Simulation summary

Crystal & Space group & System & Functional & Remark & Result & experiment \\
\hline
CoHfGe & Pnma & +0.5% [010] uniaxial strain & r2SCAN & - & volume 15 Å³/atom & - \\
Ga4Al3P3Sb4 & R3m & - & MACE-MPA-0 (machine-learned potential) & - & formation energy -0.2 eV/atom & - \\
B2 PdTi & Pm-3m & at 7.5 GPa & r2SCAN & - & lattice constant a 3.115 Å; density 8.478 g/cm³; mean distance to the nearest neighbour 2.698 Å; shortest distance from Ti to its first shell of neighbours 2.698 Å; longest distance from Ti to its first shell of neighbours 2.698 Å; change in volume -3.991 % & PdTi (Pm-3m) at ambient pressure: a = 3.18 Å (diffraction) \\
RbGaHf2O6 & P4/mmm & +4.5% biaxial strain in the (110) plane, other dimensions held & HSE06@PBE & - & calculated band gap 3.0 eV & - \\
HP2-SiS2 & - & - & GW (G₀W₀@r2SCAN) & - & calculated smallest direct gap 4.325 eV & - \\
C-type Lu2Si2O7 & - & at 4.5 GPa & HSE06 & - & electron effective mass 0.47 m_e & - \\
TiCu4 & I4/m & +4.5% biaxial strain in the (001) plane & SCAN & - & calculated band gap 0.0 eV & - \\
BiTaMg & P4/nmm & - & PET-OMat-S (machine-learned potential) & doubtful: the cell is unstable against strain in DFT & shear modulus (Hill average) 19.79 GPa; Young's modulus (Hill average) 54.38 GPa; elastic constant C11 102.7 GPa; elastic constant C12 95.10 GPa; elastic constant C13 39.85 GPa; elastic constant C33 104.5 GPa & - \\
MgPt2Ni & P4/mmm & no spin & r2SCAN & - & volume 14 Å³/atom & - \\
SnInAu & R3m & - & r2SCAN+rVV10 & - & density of states within about 0.2 eV of the Fermi level 0.427 states/eV per atom & - \\
CdMnSc2C & P4/mmm & - & HSE06 & not the ground state; doubtful: it includes the strain energy of another functional's geometry & formation energy -0.1 eV/atom & - \\
Sn4N & Cmce & - & r2SCAN & - & volume 23 Å³/atom & - \\
Ga2ZnTi5 & I4/mmm & - & PBEsol & - & volume 15 Å³/atom & - \\
NiPdPtFe5 & Amm2 & +0.5% equibiaxial strain in (001) & PBEsol & - & magnetic moment 1.8 μB/atom & - \\
AgAuF6 & P-3 & - & r2SCAN & doubtful: two programs disagree under PBEsol & energy relative to the R-3 order 72.89 meV/atom & - \\
Ni5B2 & Cmmm & spins alternating (100) planes & PBEsol & doubtful: a label or description may not fit the structure that was computed & volume 9 Å³/atom & - \\